At the r2SCAN meta-GGA level, monoclinic silver rhodium fluoride (Ag₃RhF₆) [P2₁/c] shows an E above hull of 0.0 meV/atom, an E_coh of 3.40 eV atom⁻¹ and a density ρ of 6.38 g/cm³. At the r2SCAN meta-GGA level, orthorhombic RhO(OH) (rhodium oxyhydroxide) [Pmn2₁] shows an average volume per atom of 8 Å3/atom. At the r2SCAN meta-GGA level, hexagonal zirconium cobalt gallium hydride (Zr₆CoGa₂H₁₀) [P6̄2c] shows a magnetic moment of 0.0 μB per atom. At the r2SCAN+rVV10 level, monoclinic C₈H₈Br₂F₂ [P2₁/c] shows an average volume per atom of 11 Å3/atom. In experiments on it, the volume is 11.61 Å³/atom (295 K, diffraction). According to r2SCAN meta-GGA, tetragonal lanthanum magnesium palladium germanide (La₂MgPd₃Ge₄) [P4̄m2] has an interband ε2 at 0.5 eV of 52, an interband ε2 at 0.75 eV of 32, an interband ε2 at 1 eV of 22, an interband ε2 at 1.25 eV of 18, an interband ε2 at 1.5 eV of 15 and an interband ε2 at 2 eV of 13. According to HSE06 hybrid DFT, rhombohedral strontium palladium oxide (Sr₂Pd₃O₈) [R3̄m] has a computed direct gap Eg^dir of 2.46 eV and a computed band gap in the presence of spin-orbit coupling of 2.35 eV. At the r2SCAN+rVV10 level, trigonal CrTeBr [P3m1] shows a ΔEf of -0.7 eV atom⁻¹. At the r2SCAN meta-GGA level, tetragonal intermetallic Hf₃Fe₂Rh [P4/mmm] shows a saturation magnetization of 0.12 T and a DOS spin polarization at EF of 44 %. At the r2SCAN meta-GGA level, the 193Ir Mössbauer spectrum of tetragonal cesium osmium iridium phosphide (CsOsIrP₂) [I4̄m2] shows an Ir isomer shift δ (vs. Ir metal) of -0.28 mm/s. At the r2SCAN meta-GGA level, monoclinic LiY₃Si₂O₈F₂ [C2/c] shows a mh* (∥ c) of 3.1 m_e, a mh* normal to the bc plane of 6.8 m_e and a b-axis hole effective mass of 28 m_e. According to r2SCAN meta-GGA, tetragonal intermetallic LaMg₁₂ [I4/mmm] has a wavelength of the dip in reflectivity of 520 nm and a R_min at the reflectivity dip of 74 %. At the r2SCAN meta-GGA level, Au5Zn2Al [Pbam] shows a DOS at the Fermi level (SOC included) of 0.25 per eV per atom.